Simulation summary

Within MS-B86bl, Mo3TaSe8 in P-3m1 is found to have an electronic density of states near the Fermi level (within about 0.4 eV) of 0.482 states/eV per atom.
Within WC, CrAu3 in P63/mmc (spins up-up-down-down) is found to have an electronic density of states near the Fermi level (within about 0.4 eV) of 0.494 states/eV per atom, a maximum local spin moment of 3.643 Bohr magnetons and a ΔE relative to the FM-initialised state of -79.15 meV per Cr atom.
C2H4Sb4 in #14 was studied in rVV10, where its electronic density of states near the Fermi level (within about 0.4 eV) equals 0.174 states/eV per atom.
TiHf3Te8 in #12 was studied in r²SCAN+rVV10, where its electronic density of states near the Fermi level (within about 0.4 eV) equals 0.304 states/eV per atom.
MgMnRh2 in R-3m was studied in HSE, where its electronic density of states near the Fermi level (within about 0.4 eV) equals 0.346 states/eV per atom and its maximum local spin moment equals 4.275 Bohr magnetons.
Within BLYP, NaLiAgF6 in P-31c (remark: doubtful: the average over energy may be far from the value at the Fermi level itself, and can even change the other way) is found to have an electronic density of states near the Fermi level (within about 0.4 eV) of 0.612 states/eV per atom.
W5Mo5Nb2 in #13 ((001) in-plane biaxial strain of -0.5%) was studied in HISS, where its electronic density of states near the Fermi level (within about 0.4 eV) equals 0.329 states/eV per atom, its E(ε) − E(0) equals 1.463 meV per atom and its mean in-plane stress σ∥ (positive = tensile) equals -3.088 GPa.
Within MS0, Ni2VTiSi4 in #123 (P4/mmm ordering, 33% unlike pairs) is found to have an electronic density of states near the Fermi level (within about 0.4 eV) of 0.494 states/eV per atom, a spin polarization near EF of 7.98 % and a maximum local spin moment of 0.988 Bohr magnetons.
Within r²SCAN, Ni2PdCuIn8 in P422 is found to have an electronic density of states near the Fermi level (within about 0.4 eV) of 0.441 states/eV per atom.
L10 FePd was studied in WC (remark: not the ground state), where its electronic density of states near the Fermi level (within about 0.4 eV) equals 1.237 states/eV per atom and its maximum local spin moment equals 2.849 Bohr magnetons. Measurements on it find an ordered moment of 3.01 μB (for Fe, extrapolated from room temperature to 0 K, by neutron diffraction).
Within r²SCAN+rVV10, Mn5Sr5O13 in #83 (remark: not the ground state) is found to have an electronic density of states near the Fermi level (within about 0.4 eV) of 0.074 states/eV per atom, a spin polarization near EF of 99.97 % and a maximum local spin moment of 3.318 Bohr magnetons.
Sb3Se4 in #176 was studied in r²SCAN, where its electronic density of states near the Fermi level (within about 0.4 eV) equals 0.432 states/eV per atom.
Within GGA-PBEsol, PtCoMg4Ba2 in #38 (Amm2 ordering, 44% unlike pairs) is found to have an electronic density of states near the Fermi level (within about 0.4 eV) of 0.765 states/eV per atom, a spin polarization near EF of -3.95 %, a maximum local spin moment of 0.285 Bohr magnetons and a total energy with respect to the Amm2 configuration with 67% unlike-atom pairs of -0.995 meV per atom.
Within LDA, PtMn5 in #65 (shear strain of +3.38% between the [001] and [100] directions) is found to have an electronic density of states near the Fermi level (within about 0.4 eV) of 1.193 states/eV per atom and a maximum local spin moment of 2.094 Bohr magnetons.
Within BEEF-vdW, AlGa5N3As3 in #156 ((0001) in-plane biaxial strain of -1.2%) is found to have an electronic density of states near the Fermi level (within about 0.4 eV) of 0.118 states/eV per atom.
Within AM05, GaIn3Zn2Mg12 in #174 ((10-10) in-plane biaxial strain of +3%) is found to have an electronic density of states near the Fermi level (within about 0.4 eV) of 0.405 states/eV per atom.
TiSnZr2Te8 in #12 ((001) in-plane biaxial strain of +1.5%) was studied in rev-vdW-DF2, where its electronic density of states near the Fermi level (within about 0.4 eV) equals 0.485 states/eV per atom, its E(ε) − E(0) equals 2.301 meV per atom and its mean in-plane stress σ∥ (positive = tensile) equals 0.889 GPa.
Ti3InN2 in P63/mmc (at 16 GPa) was studied in r²SCAN, where its electronic density of states near the Fermi level (within about 0.4 eV) equals 0.470 states/eV per atom.
Within optPBE-vdW, MgHg2Hf3Ti3Ag3 in Cmm2 (+1% uniaxial strain along [010], other dimensions held) is found to have an electronic density of states near the Fermi level (within about 0.4 eV) of 0.673 states/eV per atom.
NiCo3Fe12 in #221 was studied in LDA, where its electronic density of states near the Fermi level (within about 0.4 eV) equals 0.857 states/eV per atom, its spin polarization near EF equals -18.70 % and its maximum local spin moment equals 2.590 Bohr magnetons.
Ge3Si2C in #156 (at 8 gigapascals) was studied in GGA-PBEsol, where its electronic density of states near the Fermi level (within about 0.4 eV) equals 0.160 states/eV per atom.
Within GGA-PBEsol, RuV10 in #12 ((001) in-plane biaxial strain of +1%) is found to have an electronic density of states near the Fermi level (within about 0.4 eV) of 1.268 states/eV per atom, an E(ε) − E(0) of 1.575 meV per atom and a mean in-plane stress σ∥ (positive = tensile) of 1.871 GPa.
Sn3VS2Se6 in P3m1 was studied in rev-vdW-DF2, where its electronic density of states near the Fermi level (within about 0.4 eV) equals 0.344 states/eV per atom, its spin polarization near EF equals 61.90 % and its maximum local spin moment equals 1.434 Bohr magnetons.
Within BEEF-vdW, Al4OsLa in #51 ((010) in-plane biaxial strain of +2.4%) is found to have an electronic density of states near the Fermi level (within about 0.4 eV) of 0.424 states/eV per atom and a mean in-plane stress σ∥ (positive = tensile) of 3.106 GPa.
CoHf4P in #124 (-2.25% [001] uniaxial strain, lateral dimensions fixed) was studied in r²SCAN, where its electronic density of states near the Fermi level (within about 0.4 eV) equals 0.854 states/eV per atom and its uniaxial stress σ (positive in tension) equals -5.546 GPa.
Pd2Zr3Si3 in #63 (at the lattice parameters of Zr3Co2Si3) was studied in r²SCAN, where its electronic density of states near the Fermi level (within about 0.4 eV) equals 0.367 states/eV per atom.
Within vdW-DF2, Ag2Sn2SiGeSe8 in C2 is found to have an electronic density of states near the Fermi level (within about 0.4 eV) of 0.364 states/eV per atom.
Within HSE03, HfNbS4 in P-3m1 is found to have an electronic density of states near the Fermi level (within about 0.4 eV) of 0.304 states/eV per atom.
C2H6Cu in P21/c was studied in rVV10, where its electronic density of states near the Fermi level (within about 0.4 eV) equals 0.097 states/eV per atom.
Within GGA-PBEsol, NiZr2Si3 in #194 is found to have an electronic density of states near the Fermi level (within about 0.4 eV) of 0.412 states/eV per atom.
Sr2Ca2Si3GeN4 in Pm was studied in rev-vdW-DF2, where its electronic density of states near the Fermi level (within about 0.4 eV) equals 0.194 states/eV per atom.
In2Cu2Ni2TiHf in #82 was studied in r²SCAN, where its electronic density of states near the Fermi level (within about 0.4 eV) equals 0.495 states/eV per atom.